DFT results

According to DFT (LDA), Sn₂SiGeO₈ (space group No. 71) has a calculated band-gap energy of 1.38 eV. According to PBE0@PBE, β-Y₂Si₂O₇ (110) (space group No. 12) (10.8 Å film) has a calculated band-gap energy of 6.63 eV. According to HSE06@PBE, Rb2KAsCl6 (space group Fm-3m) has a calculated band-gap energy of 4.38 eV. At the DFT-r2SCAN level, FeZr₃Sc₃Te₂ (space group No. 38) shows a calculated band-gap energy of 0.00 eV. According to PBEsol+U, Ir₂TiWO₈ (space group No. 71) has a calculated band-gap energy of 0.00 eV. According to DFT-HSE06, SnSi₂Ge₃ (010) (space group No. 8) (8.1 Å film, hydrogen-capped) has a calculated band-gap energy of 1.83 eV. At the DFT-HSE06 level, WTeCrMoO₁₂ (space group No. 75) shows a calculated band-gap energy of 1.32 eV. At the DFT-HSE06 level, SnHfSe₂S₂ (space group No. 8) shows a calculated band-gap energy of 1.35 eV. According to rev-vdW-DF2, ordered GeSe₀.₇₅S₀.₂₅ (space group No. 160) has a calculated band-gap energy of 0.35 eV. When GeSe0.75S0.25 (alloy, Pnma) is measured, the band gap is 1.27 eV (nanostructure, diffuse reflectance). At the WC level, the (0001) face of tistarite (Ti₂O₃) (4.6 Å film) shows a calculated band-gap energy of 0.00 eV. In the lab, bulk Ti2O3 (R-3c) shows a band gap of 0.1 eV. According to AM05, GeZrO₄ (space group No. 125) has a calculated band-gap energy of 3.45 eV. According to DFT (LDA), an isolated sheet of ordered In₀.₇₅Ga₀.₂₅Se has a calculated band-gap energy of 1.56 eV. At the HSE06+D4 level, ZnHg₂S₂Se (space group No. 156) shows a calculated band-gap energy of 0.43 eV. At the DFT-HSE06 level, the (11-20) surface of InGaAlAs3 (space group P3m1) (6.2 Å film) shows a calculated band-gap energy of 0.90 eV. At the DFT (LDA) level, an isolated sheet of Hg₂PBr (space group No. 160) (1 layer) shows a calculated band-gap energy of 0.00 eV. According to DFT-PBEsol, AlCrNbC (112̄0) (space group No. 187) (6.0 Å film) has a calculated band-gap energy of 0.00 eV.